Formula & Symmetry & Case & Method & Remark & Result & measured \\
\hline
monoclinic MoGaO$_{3}$ & P2$_{1}$/m, monoclinic & - & HSE12s & not the ground state & mean atomic volume 12.6 A^3/atom & - \\
cubic PtSb$_{2}$ (platinum diantimonide) & Fm$\bar{3}$m, cubic & - & SevenNet-l3i5 (machine-learned potential) & without LO-TO splitting & ω$_{max}$(Γ) 44 1/cm & PtSb2 (Pa-3): highest zone-centre phonon = 202 cm⁻¹ (single crystal, 295 K, far-infrared reflectivity) \\
tetragonal Ti$_{2}$Ni & I4/mmm, tetragonal & using the Ti$_{2}$Au cell parameters & AM05 & - & average DOS within approximately ±0.2 eV of the Fermi level 1.103 states/eV per atom; mean Fermi speed 2.491 10⁵ m/s & - \\
cubic LuHg & Pm$\bar{3}$m, cubic & using the LiHg cell parameters & PBEsol & - & avg. NN distance r$_{NN}$ 2.826 angstrom; ⟨d$_{NN}$⟩ (Lu site, 8-fold coordination) 2.826 angstrom & - \\